Compound & Space group & System & Method & Largest atomic spin magnetic moment [μ_B] & experimental value \\
\hline
rhombohedral CrSiTe3 & R-3, no. 148 & +2.4% [1-100] uniaxial strain, lateral dimensions fixed & HISS & 3.549 & unstrained CrSiTe3 (rhombohedral van der Waals layered, R-3): ordered moment = 2.8 μB (single crystal, for Cr, 2 K, isothermal magnetization) \\